Computed values

Q: What does HSE give for the Mo_Si defect in cubic perovskite SrSiO3 (1 in 8) (remark: doubtful)?
A: The calculated widest gap near the Fermi level is 1.647 eV.

Q: What does HSE give for the neutral H_i defect in HgCr2O4 (mercury chromium oxide) in No. 141 (28-atom cell)?
A: The calculated widest gap near the Fermi level is 2.229 eV and the calculated gap between filled and empty levels is 0.000 eV.

Q: What does LDA give for an intermetallic PdAl2(110) slab in No. 225 (18.7 Å film)?
A: The density of states within about 0.2 eV of the Fermi level is 0.390 states/eV per atom.

Q: What does LDA give for Au substituting for Se in β-InSe in P63/mmc (1 in 16) (remark: doubtful: it includes the strain energy of another functional's geometry)?
A: The substitution energy is 2.10 eV.

Q: What does EAM (force field) give for intermetallic TaW3Mo8 in No. 71?
A: The bulk modulus is 284 GPa.

Q: What does r²SCAN give for the Ru_Sn defect in Sr2SnO4 (strontium tin oxide) in No. 138 (1 in 4)?
A: The lattice constant a is 5.745 Å, the lattice constant c is 12.44 Å, the mean distance from the doped site to its 6 nearest neighbours is 2.006 Å and the change in volume per atom is -1.485 %.

Q: What does GFN1-xTB (tight binding) give for α-Si3N4 in P31c?
A: The calculated widest gap near the Fermi level is 4.783 eV and the calculated gap between filled and empty levels is 4.783 eV.
As measured, Si3N4 (P31c) has an optical gap of 5.6 eV (powder, diffuse reflectance edge).

Task: estimate the GGA-PBEsol result for a (110) film of intermetallic Mg3RhCu2 (about 9 Å thick, with Ag for the outermost Mg).
Answer: mean distance to the nearest neighbour 2.605 Å, height between the outermost atoms 6.621 Å and distance from a replaced site to the nearest atom of the rest of the film 2.621 Å

Task: estimate the r²SCAN result for intermetallic Hf3Ti2W in No. 65.
Answer: density of states within about 0.4 eV of the Fermi level 1.334 states/eV per atom

Q: What does r²SCAN give for an ordered ScAs0.5Sb0.5(110) slab in No. 123 (8.4 Å film)?
A: The work function is 4.13 eV.

Task: estimate the HSE result for a Ti8C3N2(110) slab in No. 12 (10.2 Å film).
Answer: calculated band gap 0.00 eV

Q: What does HSE give for Ga substituting for Tl in KTlO2 in R-3m (1 in 13)?
A: The calculated widest gap near the Fermi level is 2.127 eV and the calculated gap between filled and empty levels is 2.127 eV.

Q: What does HSE give for As substituting for S in BaAgSF in P4/nmm (1 in 8) (remark: doubtful)?
A: The net spin moment of the cell is 1 μB.

Q: What does r²SCAN give for the neutral V_Zr defect in intermetallic ZrPd6Au2 in No. 12 (36-atom cell, from the pure elements)?
A: The formation energy is 4.38 eV.

Q: What does r²SCAN give for the Cl_O defect (5-fold site) in Ba3SrTa2O9 (barium strontium tantalum oxide) in No. 176 (1 in 18)?
A: The net spin moment of the cell is 1 μB and the largest spin moment on one atom is 0.180 μB.

Task: estimate the LDA result for a neutral Ir vacancy in IrRh in R-3m (32-atom cell).
Answer: density of states within about 0.4 eV of the Fermi level 1.172 states/eV per atom

Task: estimate the HSE result for an intermetallic SrPd2ZnAl(100) slab in No. 119 (4.2 Å film) (remark: doubtful: it includes the strain energy of another functional's geometry).
Answer: surface energy 0.93 J/m²

Task: estimate the HSE result for a LaYAsSb(11-20) slab in No. 160 (10.8 Å film) (remark: doubtful: it includes the strain energy of another functional's geometry).
Answer: surface energy 1.16 J/m²

Task: estimate the vdW-DF-cx result for a neutral Hf-on-Al antisite in HfCoAl in P31m (27-atom cell).
Answer: density of states within about 0.4 eV of the Fermi level 0.670 states/eV per atom

Task: estimate the vdW-DF3-opt2 result for the (110) surface of LiScIrSb (lithium scandium iridium antimonide) in No. 216 (4.5 Å film).
Answer: work function 2.84 eV

Q: What does HSE give for intermetallic CaYPd4Al2 in No. 187?
A: The density of states within about 0.2 eV of the Fermi level is 0.442 states/eV per atom.

Task: estimate the HSE06+D3(BJ) result for the neutral V_Ta defect in TaPt2SSe5 in No. 8 (36-atom cell).
Answer: density of states within about 0.4 eV of the Fermi level 0.147 states/eV per atom

Task: estimate the HSE result for an intermetallic SrMgSn(100) slab in No. 62 (16.2 Å film).
Answer: calculated smallest direct gap 0.175 eV

Task: estimate the r2SCAN+D3(BJ)-ATM result for the (11-20) surface of K2Na2HgAs2 in R-3m (10.6 Å film).
Answer: surface energy 0.36 J/m²